Formula & Space group & System & Functional & Remark & Result & lab value \\
\hline
Ba5Mn2SbO10 & I4/mmm & - & PBE+U & - & largest single-site spin moment (m_max) 3.790 μ_B & - \\
strontium zirconium titanium oxide Sr₂ZrTiO₆ & Fm3̄m & - & HSE06 & - & computed minimum direct band gap 3.962 eV & - \\
SnSi₄C₃Ge₂ & R3m & - & rev-vdW-DF2 & - & E_form 0.10 eV atom⁻¹ & - \\
HoEuGa6 & P63/mmc & - & PBE+U & - & E_form -0.40 eV atom⁻¹ & - \\
vanadium tin selenide VSnSe₄ & - & freestanding sheet & HSE06 & doubtful & net magnetic moment μ 0.19 μB per atom & - \\
ordered Ge₀.₂₅Si₀.₇₅O₂ & C2 & -2.25% (001) biaxial strain & PET-OMat-S+D3(BJ) (machine-learned potential) & - & atomic volume 13.4 Å^3/atom & - \\
WMo₂GeSi₅ & Cm & - & MACE-MPA-0 (machine-learned potential) & - & atomic volume 13.8 Å^3/atom & - \\
BiFeO₂S & P4mm & uniaxial strain ∥ [110]: +4.5%, transverse dimensions constant & PBE & - & net magnetic moment μ 0.00 μB per atom & - \\
hafnium zirconium titanium selenide Hf₂ZrTiSe₈ & P4̄2m & - & HSE06 & - & computed band gap 1.02 eV & - \\
lutetium sulfide LuS & P6₃/mmc & - & PBEsol & - & DOS near EF (about ±0.2 eV) 0.577 states/eV per atom; mean magnitude of the group velocity on the Fermi surface 4.661 10⁵ m/s & - \\
Ge₂In₂STe₄ & Cm & - & PET-OMAD-S (machine-learned potential) & without LO-TO splitting & maximum zone-center phonon frequency (no LO-TO splitting) 231 cm^-1 & - \\
WMoSe4 & P-6m2 & +1.2% biaxial strain in the (0001) plane & PBE+D3(BJ) & doubtful & ⟨ε∞⟩ 13.84; direction-averaged n(0) 3.720 & - \\
hafnium tantalum carbide HfTa₂C₃ & Immm & -1.5% biaxial (001) strain at constant perpendicular cell length & LDA+SOC & - & DOS near EF (about ±0.2 eV) 0.272 states/eV per atom & - \\
cadmium zinc manganese oxide CdZnMn₄O₈ & F222 & - & MACE-MPA-0 (machine-learned potential) & doubtful & atomic volume 12.1 Å^3/atom & - \\
SnGeSi₄N₈ & Pm & - & PBEsol & - & harmonic mean of the directional hole effective masses 1.191 m_0; VRH shear modulus G 81.83 GPa; modulus of elasticity (Hill average) 215.8 GPa; Voigt-Reuss-Hill Poisson ratio ν_VRH 0.319; Vickers hardness (empirical model) 12.36 GPa & - \\
NiSi2 & Fm-3m & at 12 GPa & PBE & - & atomic volume 12.6 Å^3/atom & NiSi2 (Fm-3m) at ambient pressure: volume 13.17 Å³/atom (diffraction) \\